WMnO4 in Cmcm by r²SCAN+U -> largest local spin moment inside an integration sphere 4.20 Bohr magnetons, energy change from the most favourable altermagnetic order to the most favourable competing order -1.8 meV per magnetic atom; vs experiment: WMnO4 (P2/c): ordered moment 4.6 μB (for Mn, at a low temperature, by neutron powder diffraction, on a polycrystal)
Cu5Se4O12Cl2 in P2_1/c by r²SCAN+U -> largest local spin moment inside an integration sphere 0.73 Bohr magnetons, mean spin splitting ⟨ΔEs⟩ of the filled bands (topmost 1 eV) 0.017 eV, mean spin-splitting energy over the first 1 eV of the unoccupied bands 0.004 eV, energy change from the most favourable altermagnetic order to the most favourable competing order 2.2 meV per magnetic atom
Al4FeSr in Pmma by DFT-r2SCAN -> largest local spin moment inside an integration sphere 1.64 Bohr magnetons
Np3PbK2S8 in R3m by r²SCAN+rVV10 -> largest local spin moment inside an integration sphere 2.91 Bohr magnetons
YWO4 in Cmmm by r²SCAN+U -> largest local spin moment inside an integration sphere 0.44 Bohr magnetons
RuFeSb4 in P2/m by DFT-r2SCAN -> largest local spin moment inside an integration sphere 1.68 Bohr magnetons
PdCsF3 in Pm-3m by DFT-r2SCAN -> largest local spin moment inside an integration sphere 1.25 Bohr magnetons
Ir6FeTi in P4/mmm by DFT-r2SCAN -> largest local spin moment inside an integration sphere 3.27 Bohr magnetons
K3Ba2US6 in C2/m by r²SCAN+rVV10 -> largest local spin moment inside an integration sphere 1.21 Bohr magnetons
UScK2Se4 in P2/m by r²SCAN+rVV10 -> largest local spin moment inside an integration sphere 2.59 Bohr magnetons
ZrMg4Sc5 in P4/mmm by DFT-r2SCAN -> largest local spin moment inside an integration sphere 0.23 Bohr magnetons
Ag2NaGeF8 in P2/m by r²SCAN+rVV10 -> largest local spin moment inside an integration sphere 0.30 Bohr magnetons
MgTi5O10 in P21/m by r²SCAN+U -> largest local spin moment inside an integration sphere 0.63 Bohr magnetons
FeCaO2I in C2/m by r²SCAN+U -> largest local spin moment inside an integration sphere 3.81 Bohr magnetons
MgCoCl4·8H2O in P-1 by r²SCAN+U+rVV10 -> largest local spin moment inside an integration sphere 2.58 Bohr magnetons
YbIr3B2 in P6/mmm by DFT-r2SCAN -> largest local spin moment inside an integration sphere 0.29 Bohr magnetons
Co4CaO8 in C2/m by r²SCAN+U -> largest local spin moment inside an integration sphere 0.38 Bohr magnetons
Co6MoTa in P-6m2 by DFT-r2SCAN -> largest local spin moment inside an integration sphere 1.26 Bohr magnetons
SnZnCo2 in P4/mmm by DFT-r2SCAN -> largest local spin moment inside an integration sphere 1.10 Bohr magnetons, mean spin splitting ⟨ΔEs⟩ of the filled bands (topmost 1 eV) 0.158 eV, mean spin-splitting energy over the first 1 eV of the unoccupied bands 0.13 eV, maximum spin polarisation of the current 15 %, energy change from the most favourable altermagnetic order to the most favourable competing order 4.9 meV per magnetic atom
La2CoIr in Amm2 by DFT-r2SCAN -> largest local spin moment inside an integration sphere 1.60 Bohr magnetons
Mn4YLaSi4 in P4/mmm by DFT-r2SCAN -> largest local spin moment inside an integration sphere 3.39 Bohr magnetons, energy change from the most favourable altermagnetic order to the most favourable competing order -52 meV per magnetic atom
AuFeNb2 in P4/mmm by DFT-r2SCAN -> largest local spin moment inside an integration sphere 2.10 Bohr magnetons
FeLi3K2O4 in P2_1/c by r²SCAN+U -> largest local spin moment inside an integration sphere 3.71 Bohr magnetons, energy change from the most favourable altermagnetic order to the most favourable competing order -1.3 meV per magnetic atom
NiTiF6 in Fm-3m by r²SCAN+U -> largest local spin moment inside an integration sphere 1.77 Bohr magnetons